DFT results

1. ordered In0.25Ga0.75Se0.5S0.5 [P3m1], uniaxial strain ε = -1% along [11-20]: PET-OMAD-S+D3(BJ) (machine-learned potential) average volume per atom 22 Å3/atom
2. ordered Mg0.5Zn0.5Se0.5Te0.5 [Pmm2], +0.5% equibiaxial strain in (001): PBEsol+U average volume per atom 27 Å3/atom
3. SnSi5Ge6 [Pm]: GFN1-xTB (tight binding) average volume per atom 24 Å3/atom
4. Br1 Cs4 N1 [P-43m]: PET-OMat-S (machine-learned potential) average volume per atom 72 Å3/atom
5. ordered Sn0.75Ge0.25Se [Pm], -0.5% equibiaxial strain in (001): rev-vdW-DF2 average volume per atom 26 Å3/atom
6. ordered Ge0.5Si0.5O2 [P21]: PBE average volume per atom 15 Å3/atom
7. Cl1 Cs1 O3 [R3m], -1.5% equibiaxial strain in (11-20): PBE+D3(BJ) average volume per atom 20 Å3/atom; vs measured: unstrained Cl1 Cs1 O3 (R3m): volume 19.67 Å³/atom (298 K, diffraction)
8. Al1 As2 In5 Sb4 [Cm]: LDA average volume per atom 31 Å3/atom
9. In1 Mg1 [P-6m2]: LDA average volume per atom 22 Å3/atom; vs measured: In1 Mg1 (P4/mmm): volume 23.03 Å³/atom (diffraction)
10. ordered Cd0.25Zn0.75O [P3m1]: PBEsol average volume per atom 13 Å3/atom
11. Cu3Au-type ScPt3: LDA average volume per atom 15 Å3/atom; vs measured: volume 15.45 Å³/atom (diffraction)
12. ordered Ta0.5Nb0.5AsP [Cm], uniaxial strain ε = +1% along [001]: SevenNet-0 (machine-learned potential) average volume per atom 18 Å3/atom
13. Sb1 Sc1 Se2 Te1 [R3m], uniaxial strain ε = +0.75% along [1-100]: PBE+D3(BJ) average volume per atom 26 Å3/atom
14. Hf1 Mo1 S4 [P-6m2]: PBE+D3(BJ) average volume per atom 19 Å3/atom
15. N2 O1 Si1 Zr1 [Cc]: PBE average volume per atom 16 Å3/atom
16. fluorite-type PtSn2 [Fm-3m]: PBEsol average volume per atom 22 Å3/atom; vs measured: volume 22.25 Å³/atom (diffraction)
17. In1 Sb1 Se1 Te2 [R3m]: r2SCAN+rVV10+SOC average volume per atom 30 Å3/atom
18. Cd1 Pb1 S1 Se1 [R3m], +1% equibiaxial strain in (10-10): PBEsol average volume per atom 24 Å3/atom
19. ordered NaTa0.5Nb0.5O3 [R-3]: SevenNet-0 (machine-learned potential) average volume per atom 12 Å3/atom
20. 2H-gallium antimonide, at 1 GPa: PBEsol average volume per atom 28 Å3/atom
21. tin(II) sulfide [P63/mmc]: r2SCAN+rVV10 average volume per atom 24 Å3/atom; vs measured: SnS (Pnma): volume 24.31 Å³/atom (diffraction)
22. sodium peroxide [P-62m], -2.4% equibiaxial strain in (11-20): MACE-MPA-0 (machine-learned potential) average volume per atom 13 Å3/atom; vs measured: unstrained NaO (P-62m): volume 12.40 Å³/atom (diffraction)
23. Au1 Bi1 Br6 Cs2 [P4/mmm], at 1 GPa: WC average volume per atom 35 Å3/atom
24. LaHfNO2 [Pmma]: MACE-MPA-0+D3(BJ) (machine-learned potential) average volume per atom 14 Å3/atom
25. titanium orthosilicate [Cmmm], +0.75% equibiaxial strain in (001): rigid-ion Morse (force field) average volume per atom 9 Å3/atom
26. Co1 Mo1 Ni1 Si3 [R3m]: PBEsol average volume per atom 13 Å3/atom
27. ordered Hf0.5Zr0.5Si2 [Pmma], +0.5% equibiaxial strain in (010): PBE average volume per atom 17 Å3/atom
28. Nb2O5 [I4/mmm]: PBE average volume per atom 19 Å3/atom; vs measured: Nb2O5 (C2/c): volume 11.91 Å³/atom (diffraction)
29. Hg3 S2 Te1 [C2], P1 ordering, 13% unlike pairs: PBE+D3(BJ) average volume per atom 26 Å3/atom
30. Ag1 Al1 Ru1 Ti1 [F-43m]: PET-OMAD-S (machine-learned potential) average volume per atom 15 Å3/atom
31. Co1 Cu1 Ni2 [R3m]: PBE average volume per atom 11 Å3/atom
32. Co1 Ru1 Si4 [P4/mmm]: SevenNet-0 (machine-learned potential) average volume per atom 14 Å3/atom